Calculated properties

1. cubic GaN: PBEsol volume 11.4 Å³/atom [measured: GaN (P63mc): volume = 11.52 Å³/atom (diffraction)]
2. MnInV2O8 in C2/m: MACE-MPA-0 (machine-learned potential) volume 13.5 Å³/atom
3. GeSi2 in P3m1: PBEsol volume 21.0 Å³/atom
4. tetragonal BaSnF4: rev-vdW-DF2 volume 17.4 Å³/atom
5. Au3Mg2Zn in P-3m1: SevenNet-l3i5 (machine-learned potential) volume 17.4 Å³/atom
6. ZrTiO4 in Pc: PBE volume 11.2 Å³/atom
7. ZrHf2SiO8 in Pmmm: r2SCAN volume 11.5 Å³/atom
8. Hf4TiSe10 in C2/m: r²SCAN+D3(BJ) volume 24.5 Å³/atom
9. Ba3SrMn4O12 in P-3m1: PBE (remark: not the ground state) volume 12.9 Å³/atom
10. BaS2 in C2/c: r2SCAN volume 29.8 Å³/atom [measured: volume = 29.04 Å³/atom (diffraction)]
11. Gd2O2Se in I4/mmm: MACE-MPA-0 (machine-learned potential) volume 18.5 Å³/atom [measured: Gd2O2Se (P-3m1): volume = 17.81 Å³/atom (diffraction)]
12. K2NaCl3 in I4/mmm: PET-OMat-S (machine-learned potential) volume 29.7 Å³/atom
13. Mg3Cu5 in Amm2: PBEsol volume 14.1 Å³/atom
14. GeSiN2O in Cm: PBE volume 13.3 Å³/atom
15. rutile GeO2: SevenNet-l3i5+D3(BJ) (machine-learned potential) volume 9.6 Å³/atom [measured: volume = 9.26 Å³/atom (diffraction)]
16. Sn2STe in R-3m: PET-OMat-S (machine-learned potential) volume 28.7 Å³/atom
17. RbK3Bi8 in P-4m2: PBEsol volume 35.2 Å³/atom
18. CrFeS2 in P-3m1: SevenNet-l3i5 (machine-learned potential) volume 12.6 Å³/atom
19. Bi2SeS2 in Pnma: PBE volume 27.4 Å³/atom
20. Ti2FeCo2Ga in Cmcm: PBE volume 13.1 Å³/atom
21. NaO in P-62m: PBE volume 12.9 Å³/atom [measured: volume = 12.48 Å³/atom (diffraction)]
22. Zn2SeS in P-4m2: LDA volume 20.2 Å³/atom
23. Li2GaInO4 in C2221: PBE volume 12.7 Å³/atom
24. Co4HfZrSiGe3 in Amm2: PBE volume 14.4 Å³/atom